DFT results

Task: estimate the r²SCAN+U result for MgPtO3 in Fddd.
Answer: atomic volume 11.2 Å^3/atom

Q: What does r2SCAN meta-GGA give for ErNiAl<sub>4</sub> in #63?
A: The atomic volume is 16.8 Å^3/atom.

Task: estimate the r²SCAN+rVV10 result for KLiMgSe<sub>2</sub> in #119.
Answer: atomic volume 24.6 Å^3/atom

Task: estimate the r²SCAN+rVV10 result for Ni(NH<sub>3</sub>)<sub>2</sub>I<sub>2</sub> in #10.
Answer: atomic volume 13.9 Å^3/atom

Q: What does r2SCAN meta-GGA give for ScAl4CON3 in R3m?
A: The atomic volume is 10.8 Å^3/atom.

Q: What does r2SCAN meta-GGA give for Li<sub>2</sub>PtO<sub>2</sub> in #71 (ISPIN = 1)?
A: The atomic volume is 10.4 Å^3/atom.

Task: estimate the r2SCAN meta-GGA result for spinel CuIr<sub>2</sub>S<sub>4</sub>.
Answer: atomic volume 17.1 Å^3/atom
In the lab, CuIr2S4 (Fd-3m) shows a volume of 17.05 Å³/atom (295 K, diffraction).

Q: What does r²SCAN+rVV10 give for ThCCl in P-3m1?
A: The atomic volume is 22.1 Å^3/atom.